formula, symmetry, system, experiment, theory, remark, result
Ti4CrPd3, P4/mmm, "neutral Pd vacancy (13-fold site), 32-atom cell", -, PBEsol, -, D(E) averaged from about 0.4 eV below to about 0.4 eV above EF 1.118 states/eV per atom
PtBi2, Pnnm, "(110) surface, 8.6 Å film", -, r2SCAN, doubtful, D(E) averaged from about 0.2 eV below to about 0.2 eV above EF 0.457 states/eV per atom
Al3PAsSb, "P1, No. 1", "V_P⁰ (site 1 of 2), 48-atom cell, from the pure elements", -, HSE06, doubtful: it includes the strain energy of another functional's geometry, E_form 4.37 eV
Pt4Rh4Mo, "I4/mmm, No. 139", "(1 1 0) face, 11.5 Å film", -, SOGGA, -, D(E) averaged from about 0.2 eV below to about 0.2 eV above EF 1.068 states/eV per atom
HfZrTiPd4As4, P1, "neutral Zr interstitial, 33-atom cell, from the pure elements", -, PBEsol, -, E_form -1.78 eV
CoFe7, "P-6m2, No. 187", "Mn_Fe (site 2 of 4), 14.3% Mn", -, r2SCAN, -, unit cell dimension a 2.437 Å; lattice parameter c 15.45 Å; average bond length at the dopant site (12 nearest neighbors) 2.417 Å; per-atom volume change ΔV/V0 0.629 %
RuNi5Co2Ge2Si6, "P1, No. 1", -, -, MACE-MPA-0 (machine-learned potential), -, volume 11.8 Å³/atom
K2FrH3, "P-3m1, No. 164", "(11-20) face, 4.1 Å film", -, PBEsol, -, theoretical min. direct gap 2.455 eV
γ-GaSe, -, "Rh_Se (site 2 of 2), 1 in 14", undoped GaSe (R3m): band gap 2.0 eV, HSE06, -, theoretical widest gap in the density of states around EF 1.345 eV; theoretical electronic gap between occupied and empty levels 0.000 eV
Pt2Ca2Ge, "Fdd2, No. 43", "Ge_Pt⁰, 30-atom cell", -, PBEsol, -, D(E) averaged from about 0.4 eV below to about 0.4 eV above EF 0.398 states/eV per atom
PdPt9Hf2, "P4/mmm, No. 123", "V_Pt⁰ (site 3 of 4), 24-atom cell", -, r2SCAN, -, mean radial shift ⟨Δr⟩ of the defect's first neighbours (negative if inward) -0.030 Å; max. displacement of host atoms 0.057 Å
GaAlIn4As2Sb4, "C222, No. 21", -, -, PET-OMAD-S (machine-learned potential), -, G_VRH 21.91 GPa; E_Hill 58.33 GPa; maximum phonon frequency at Γ (simulation cell) 250.3 1/cm; Poisson's ratio (Hill) 0.331; polycrystalline longitudinal sound velocity 3.546 km/s; polycrystalline transverse sound velocity 1.781 km/s